Computed values

DFT (LDA) gives monoclinic W2ReS5Te (Cm) a formation energy per atom of -0.74 eV per atom. DFT-PBEsol predicts that ZrGeO4 (I41/amd) has a V/N of 11.7 Å³/atom. Experimentally, ZrGeO4 (I41/a) has a volume of 10.41 Å³/atom (diffraction). DFT-PBEsol gives orthorhombic TiIrCu (Cmcm) (in the unit cell of TiCoCu) an average nearest-neighbor distance ⟨dNN⟩ of 2.466 Å and an Ir-site bond length averaged over the 10 nearest neighbours of 2.587 Å. r2SCAN+rVV10 predicts that tetragonal FePt2Zn (P4/mmm) (remark: doubtful: it includes the strain energy of another functional's geometry) has a formation energy per atom of -0.48 eV per atom. SOGGA gives orthorhombic Cd2Zn3O5 (Imm2) a V/N of 13.4 Å³/atom. DFT-r2SCAN predicts that tetragonal B5N2P2As (I-4m2) (under uniaxial strain of -3% in the [001] direction, other dimensions fixed) has an elastic strain energy of 12.75 meV atom⁻¹ and a σ (uniaxial, tension positive) of -13.95 GPa. DFT-r2SCAN gives GaB2P2Sb (P3m1) (at 20 GPa) a relative volume variation of -13.02 %. HSE06+D3 gives trigonal Mg2Al2S3Te2 (P-3m1) (under an applied pressure of 1.5 GPa) a theoretical lowest direct bandgap of 3.685 eV. DFT-r2SCAN gives Ge4P5N3 (R3) a N(E) within ~0.4 eV of EF of 0.169 states/eV per atom. TASK gives Na5AuO2Te (P4/mmm) a theoretical VBM–CBM gap of 2.89 eV. DFT-r2SCAN predicts that monoclinic CsH2P (Cm) (remark: without LO-TO splitting) has a top zone-centre optical mode of 2281 cm⁻¹. DFT-HSE06 gives A15 V3Sb a lowest q = 0 optical phonon frequency ν_opt (minus sign if imaginary) of -54.33 cm⁻¹. DFT-PBEsol gives BaSrCa2O2S2 (P3m1) (on the lattice of BaSrCd2O2S2) a theoretical lowest direct bandgap of 3.571 eV. DFT-r2SCAN gives monoclinic Sr2ThLi2Se5 (C2/m) a V/N of 26.4 Å³/atom. DFT-PBEsol predicts that hexagonal CaYPt4In2 (P-6m2) has a formation energy per atom of -0.83 eV per atom. DFT-r2SCAN predicts that monoclinic Pb5Te3SSe (Cm) (remark: doubtful) has an orientationally averaged effective hole mass (harmonic average) of 0.171 m_0.